## Sc6ZnP2S3 (space group No. 12)
r²SCAN results
free-carrier plasma energy without interband screening: 2.49 eV
smallest principal value of unscreened ħω_p: 2.19 eV
energy of the lowest plasmon mode: 18.06 eV
LSPR quality factor −ε′/ε″ (λ = 633 nm): 0.15
solar absorptance of an opaque sample: 52 %
VLT (10 nm film): 50 %

## Ca2Pd4Sn3 (space group No. 64)
r²SCAN results
free-carrier plasma energy without interband screening: 4.05 eV
smallest principal value of unscreened ħω_p: 3.77 eV
energy of the lowest plasmon mode: 12.44 eV
LSPR quality factor −ε′/ε″ (λ = 633 nm): 0.88
solar absorptance of an opaque sample: 34 %
VLT (10 nm film): 42 %

## platinum monosilicide (space group No. 129)
r²SCAN results
free-carrier plasma energy without interband screening: 4.60 eV
energy of the lowest plasmon mode: 21.27 eV
solar absorptance of an opaque sample: 50 %
VLT (10 nm film): 26 %
width of the hyperbolic frequency range: 0.00 eV
⟨ε2^inter⟩ (800–2500 nm): 19
measured: PtSi (Pnma): plasma energy = 3.69 eV (film, IR ellipsometry)

## YAuGa (space group No. 62)
r²SCAN results
free-carrier plasma energy without interband screening: 4.10 eV
smallest principal value of unscreened ħω_p: 3.79 eV
energy of the lowest plasmon mode: 13.22 eV
LSPR quality factor −ε′/ε″ (λ = 633 nm): 0.13
solar absorptance of an opaque sample: 46 %
VLT (10 nm film): 32 %

## Th3Ni3Sn4 (space group No. 220)
r²SCAN results
free-carrier plasma energy without interband screening: 1.48 eV
energy of the lowest plasmon mode: 14.46 eV
solar absorptance of an opaque sample: 47 %
VLT (10 nm film): 19 %
⟨ε2^inter⟩ (800–2500 nm): 35

## Y2CuGe3 (space group Pmm2)
r²SCAN results
free-carrier plasma energy without interband screening: 4.04 eV
smallest principal value of unscreened ħω_p: 3.50 eV
energy of the lowest plasmon mode: 15.20 eV
LSPR quality factor −ε′/ε″ (λ = 633 nm): 0.01
solar absorptance of an opaque sample: 45 %
VLT (10 nm film): 24 %

## Ca2MgIr4Ge3 (space group P-4m2)
r²SCAN results
free-carrier plasma energy without interband screening: 3.65 eV
smallest principal value of unscreened ħω_p: 3.50 eV
energy of the lowest plasmon mode: 17.24 eV
solar absorptance of an opaque sample: 44 %
VLT (10 nm film): 24 %
width of the hyperbolic frequency range: 0.00 eV

## 1T-titanium(IV) selenide
r²SCAN+rVV10 results
free-carrier plasma energy without interband screening: 1.64 eV
smallest principal value of unscreened ħω_p: 0.60 eV
energy of the lowest plasmon mode: 7.00 eV
LSPR quality factor −ε′/ε″ (λ = 633 nm): 0.24
solar absorptance of an opaque sample: 58 %
VLT (10 nm film): 54 %
measured: plasma energy = 0.992 eV (single crystal, in the basal plane, 300 K, Drude-Lorentz fit to infrared reflectance)

## Sr2Rh2Sn3 (space group C2/m)
r²SCAN results
free-carrier plasma energy without interband screening: 3.53 eV
smallest principal value of unscreened ħω_p: 3.12 eV
energy of the lowest plasmon mode: 12.70 eV
solar absorptance of an opaque sample: 49 %
VLT (10 nm film): 32 %
width of the hyperbolic frequency range: 0.00 eV

## EuMoF6 (space group No. 148)
r²SCAN+U results
free-carrier plasma energy without interband screening: 0.32 eV
energy of the lowest plasmon mode: 0.82 eV
width of the transparent window on the high-energy side of the plasmon: 7.56 eV
solar absorptance of an opaque sample: 92 %
VLT (10 nm film): 100 %
⟨ε2^inter⟩ (800–2500 nm): 0.66

## TaMoIrPt (space group No. 47)
r²SCAN results
free-carrier plasma energy without interband screening: 6.23 eV
smallest principal value of unscreened ħω_p: 6.04 eV
energy of the lowest plasmon mode: 14.04 eV
solar absorptance of an opaque sample: 39 %
VLT (10 nm film): 13 %
width of the hyperbolic frequency range: 0.00 eV

## tetragonal NiZn
r²SCAN results
free-carrier plasma energy without interband screening: 6.47 eV
smallest principal value of unscreened ħω_p: 5.51 eV
energy of the lowest plasmon mode: 13.28 eV
LSPR quality factor −ε′/ε″ (λ = 633 nm): 0.59
solar absorptance of an opaque sample: 37 %
VLT (10 nm film): 35 %

## Y2MgIr (space group No. 123)
r²SCAN results
free-carrier plasma energy without interband screening: 4.24 eV
smallest principal value of unscreened ħω_p: 3.26 eV
energy of the lowest plasmon mode: 11.94 eV
solar absorptance of an opaque sample: 42 %
VLT (10 nm film): 32 %
width of the hyperbolic frequency range: 0.00 eV

## Mg3RuGa2 (space group No. 71)
r²SCAN results
free-carrier plasma energy without interband screening: 4.93 eV
smallest principal value of unscreened ħω_p: 3.93 eV
energy of the lowest plasmon mode: 13.91 eV
LSPR quality factor −ε′/ε″ (λ = 633 nm): 0.10
solar absorptance of an opaque sample: 41 %
VLT (10 nm film): 30 %

## Ti3TaSn2 (space group No. 65)
r²SCAN results
free-carrier plasma energy without interband screening: 2.91 eV
smallest principal value of unscreened ħω_p: 2.70 eV
energy of the lowest plasmon mode: 17.27 eV
LSPR quality factor −ε′/ε″ (λ = 633 nm): 0.02
solar absorptance of an opaque sample: 44 %
VLT (10 nm film): 23 %

## Mg6InGa6 (space group No. 71)
r²SCAN results
free-carrier plasma energy without interband screening: 7.35 eV
smallest principal value of unscreened ħω_p: 5.78 eV
energy of the lowest plasmon mode: 12.70 eV
LSPR quality factor −ε′/ε″ (λ = 633 nm): 2.1
solar absorptance of an opaque sample: 14 %
VLT (10 nm film): 17 %

## Nb2N3 (space group No. 62)
r²SCAN results
free-carrier plasma energy without interband screening: 2.62 eV
smallest principal value of unscreened ħω_p: 1.67 eV
energy of the lowest plasmon mode: 13.81 eV
solar absorptance of an opaque sample: 61 %
VLT (10 nm film): 35 %
width of the hyperbolic frequency range: 0.00 eV

## NbV4Mo3 (space group No. 47)
r²SCAN results
free-carrier plasma energy without interband screening: 6.68 eV
smallest principal value of unscreened ħω_p: 6.01 eV
energy of the lowest plasmon mode: 11.16 eV
LSPR quality factor −ε′/ε″ (λ = 633 nm): 0.02
solar absorptance of an opaque sample: 33 %
VLT (10 nm film): 15 %

## SrCuIn4 (space group Cmcm)
r²SCAN results
free-carrier plasma energy without interband screening: 5.02 eV
smallest principal value of unscreened ħω_p: 4.75 eV
energy of the lowest plasmon mode: 11.36 eV
LSPR quality factor −ε′/ε″ (λ = 633 nm): 0.86
solar absorptance of an opaque sample: 26 %
VLT (10 nm film): 20 %

## Ba3O2F (space group No. 71)
r²SCAN results
free-carrier plasma energy without interband screening: 3.94 eV
smallest principal value of unscreened ħω_p: 3.86 eV
energy of the lowest plasmon mode: 2.13 eV
width of the transparent window on the high-energy side of the plasmon: 2.37 eV
LSPR quality factor −ε′/ε″ (λ = 633 nm): 2.4
solar absorptance of an opaque sample: 42 %

## Cs2KAg2F7 (space group No. 139)
r²SCAN results
free-carrier plasma energy without interband screening: 2.27 eV
smallest principal value of unscreened ħω_p: 0.05 eV
energy of the lowest plasmon mode: 2.02 eV
width of the transparent window on the high-energy side of the plasmon: 7.16 eV
LSPR quality factor −ε′/ε″ (λ = 633 nm): 1.0
solar absorptance of an opaque sample: 52 %

## Pd5SiBi (space group No. 123)
r²SCAN results
free-carrier plasma energy without interband screening: 4.30 eV
smallest principal value of unscreened ħω_p: 4.18 eV
LSPR quality factor −ε′/ε″ (λ = 633 nm): 0.29
solar absorptance of an opaque sample: 38 %
VLT (10 nm film): 24 %
width of the hyperbolic frequency range: 0.00 eV

## Sc4Ir2PdZn (space group No. 166)
r²SCAN results
free-carrier plasma energy without interband screening: 4.45 eV
smallest principal value of unscreened ħω_p: 4.13 eV
energy of the lowest plasmon mode: 13.36 eV
LSPR quality factor −ε′/ε″ (λ = 633 nm): 0.24
solar absorptance of an opaque sample: 43 %
VLT (10 nm film): 41 %

## AgAu5 (space group No. 189)
r²SCAN results
free-carrier plasma energy without interband screening: 8.28 eV
smallest principal value of unscreened ħω_p: 8.16 eV
energy of the lowest plasmon mode: 22.39 eV
LSPR quality factor −ε′/ε″ (λ = 633 nm): 3.6
solar absorptance of an opaque sample: 20 %
VLT (10 nm film): 54 %

## Ni2FeGa (space group P4/mmm)
r²SCAN results
free-carrier plasma energy without interband screening: 5.34 eV
energy of the lowest plasmon mode: 17.44 eV
LSPR quality factor −ε′/ε″ (λ = 633 nm): 0.09
solar absorptance of an opaque sample: 38 %
VLT (10 nm film): 19 %
width of the hyperbolic frequency range: 0.00 eV

## Zr3Ti2TaN6 (space group No. 12)
r²SCAN results
free-carrier plasma energy without interband screening: 7.61 eV
smallest principal value of unscreened ħω_p: 7.45 eV
energy of the lowest plasmon mode: 3.34 eV
width of the transparent window on the high-energy side of the plasmon: 0.00 eV
LSPR quality factor −ε′/ε″ (λ = 633 nm): 3.7
solar absorptance of an opaque sample: 16 %

## Ni2BiAs (space group No. 57)
r²SCAN results
free-carrier plasma energy without interband screening: 4.91 eV
smallest principal value of unscreened ħω_p: 4.68 eV
energy of the lowest plasmon mode: 17.77 eV
LSPR quality factor −ε′/ε″ (λ = 633 nm): 0.61
solar absorptance of an opaque sample: 32 %
VLT (10 nm film): 29 %

## Y6CN2S3 (space group No. 12)
r²SCAN results
free-carrier plasma energy without interband screening: 4.26 eV
smallest principal value of unscreened ħω_p: 3.86 eV
energy of the lowest plasmon mode: 1.68 eV
width of the transparent window on the high-energy side of the plasmon: 0.00 eV
solar absorptance of an opaque sample: 60 %
VLT (10 nm film): 72 %

## hexagonal cobalt monoselenide
r²SCAN results
free-carrier plasma energy without interband screening: 5.35 eV
smallest principal value of unscreened ħω_p: 4.69 eV
energy of the lowest plasmon mode: 21.59 eV
LSPR quality factor −ε′/ε″ (λ = 633 nm): 0.32
solar absorptance of an opaque sample: 42 %
VLT (10 nm film): 36 %

## Co2Pd2O7 (space group No. 227)
r²SCAN+U results
free-carrier plasma energy without interband screening: 1.87 eV
energy of the lowest plasmon mode: 7.36 eV
solar absorptance of an opaque sample: 67 %
VLT (10 nm film): 64 %
⟨ε2^inter⟩ (800–2500 nm): 11

## SrAg2ZnGa (space group No. 44)
r²SCAN results
free-carrier plasma energy without interband screening: 5.45 eV
smallest principal value of unscreened ħω_p: 4.36 eV
energy of the lowest plasmon mode: 10.07 eV
LSPR quality factor −ε′/ε″ (λ = 633 nm): 0.92
solar absorptance of an opaque sample: 27 %
VLT (10 nm film): 30 %

## Sc2RhAg (space group P4/mmm)
r²SCAN results
free-carrier plasma energy without interband screening: 5.57 eV
smallest principal value of unscreened ħω_p: 4.79 eV
energy of the lowest plasmon mode: 12.00 eV
LSPR quality factor −ε′/ε″ (λ = 633 nm): 0.41
solar absorptance of an opaque sample: 41 %
VLT (10 nm film): 50 %